BaSe (P63/mmc) / r2SCANh / volume: 36.2 Å³/atom; vs expt.: BaSe (Fm-3m): volume = 35.94 Å³/atom (diffraction)
trigonal Hf6N6TeS2 (P-31m) / HSE06 / volume: 15.0 Å³/atom
rhombohedral MoCo2CuAl4 (R-3m) / r2SCAN-L / calculated band gap: 0.00 eV
orthorhombic Ce3Pt4Ge2Si2 (Immm), pressurized to 1.5 GPa / PBEsol / density of states within about 0.4 eV of the Fermi level: 2.467 states/eV per atom / spin polarisation near the Fermi level: 11.71 % / largest spin moment on one atom: 0.316 μB
Cd2SeTe (Pmmn) / WC (remark: doubtful: it includes the strain energy of another functional's geometry) / energy of formation: -0.35 eV/atom
tetragonal AgZnNbO4 (I-4), (001) plane strained biaxially by +0.75% / PBEsol / mean electron mass: 0.61 m_e
triclinic Ca2Sb3AsP2 (P1), cell parameters taken from Ba2Sb3AsP2 / HSE06 / mean distance to the nearest neighbour: 2.584 Å
monoclinic TiVO4 (C2/m) / r2SCAN-L / net moment: 0.17 μB/atom
tetragonal Ag4CuAl5 (P4/mmm) / MACE-MPA-0 (machine-learned potential) / bulk modulus: 85 GPa
InAl3S4 (P63mc), +1% biaxial strain in the (0001) plane / HSE06+D3 / calculated smallest direct gap: 3.051 eV / energy relative to the unstrained cell: 1.783 meV/atom / mean in-plane stress, positive in tension: 1.239 GPa
Cu3Co5 (Pmm2), on the lattice of Rh3Co5 / r²SCAN / density of states within about 0.2 eV of the Fermi level: 0.650 states/eV per atom / spin polarisation near the Fermi level: -59.65 % / largest spin moment on one atom: 1.977 μB
Sr3Al2Cd4 (C2/m) / PBEsol (remark: doubtful) / volume: 27.1 Å³/atom
monoclinic PtAuO2 (P2/m), -2% uniaxial deformation along [001] / SevenNet-0 (machine-learned potential) / energy relative to the unstrained cell: 1.674 meV/atom / uniaxial stress, positive in tension: -1.657 GPa
NaLiHfF6 (P312) / r²SCAN (remark: doubtful) / mean electron mass: 4.81 m_e
tetragonal La2RhIn4Ge2 (I4/mmm) / PBEsol / density of states within about 0.2 eV of the Fermi level: 0.433 states/eV per atom / shear modulus (Hill average): 42.58 GPa / Young's modulus (Hill average): 107.8 GPa / elastic constant C11: 130.6 GPa / elastic constant C12: 46.72 GPa / elastic constant C13: 45.51 GPa
rhombohedral carbon oxysulfide (R3m), (10-10) plane strained biaxially by +2% / rVV10 / mean electron mass: 1.48 m_e
Cu2GeS2Te (Imm2) / WC / lowest optical phonon at the zone centre (negative if imaginary): 63.04 cm⁻¹
monoclinic Lu6O3N2 (C2/m), (100) plane strained biaxially by -1.5% / PBEsol / calculated band gap: 0.00 eV
orthorhombic BeMg2SeTe2 (Imm2), (010) plane strained biaxially by -2.4% / PBEsol / onset of strong absorption (10 per μm): 3.438 eV / reflectance at 589 nm: 23.28 % / refractive index at 589 nm: 2.864 / extinction coefficient at 589 nm: 0.037 / refractive index at 193 nm: 1.650 / extinction coefficient at 193 nm: 2.432
rhombohedral cobalt aluminide (R-3m) / LDA / energy of formation: -0.25 eV/atom; vs expt.: CoAl (CsCl type, Pm-3m): formation enthalpy = -26.4 kcal/mol
monoclinic Ba2HfZrSb4 (P2/m) / HSE06 (remark: doubtful: it includes the strain energy of another functional's geometry) / energy of formation: -0.93 eV/atom
tetragonal cesium tetrabromomanganate(II) (I4/mmm), cell parameters taken from Cs2MnCl4 / HISS / net moment: 0.71 μB/atom
trigonal Ge3S4Te2 (P3m1) / r2SCAN+D3(BJ) / density of states within about 0.2 eV of the Fermi level: 0.463 states/eV per atom
tetragonal FePd7 (I4/mmm) / r²SCAN / net moment: 0.76 μB/atom
hexagonal CaZnSi (P-6m2) / LDA / volume: 20.2 Å³/atom
87R-silicon carbide, +0.75% uniaxial deformation along [1-100] / HSE06 / calculated smallest direct gap: 4.078 eV / energy relative to the unstrained cell: 0.890 meV/atom / uniaxial stress, positive in tension: 3.692 GPa; vs expt.: unstrained SiC (3C, F-43m): smallest direct gap = 6.0 eV (298 K)
Ta4MoSi3 (I4/mcm) / SevenNet-l3i5 (machine-learned potential) / volume: 15.8 Å³/atom
cubic ScPtAgAl (F-43m) / PBEsol / volume: 16.4 Å³/atom
monoclinic GaAl5P4Sb2 (Cm), cell parameters taken from GaAl5P4As2 / rSCAN / mean electron mass: 0.34 m_e
rhombohedral cobalt sesquisulfide (R-3c), cell parameters taken from Mn2S3 / HSE06 (remark: doubtful) / calculated band gap: 0.93 eV
tetragonal Ni3B2 (P4/mbm), pressurized to 6 GPa / LDA / density of states within about 0.2 eV of the Fermi level: 0.632 states/eV per atom
tetragonal Ca2NiAu3Ga4 (P-4m2) / MACE-MPA-0 (machine-learned potential) / volume: 20.1 Å³/atom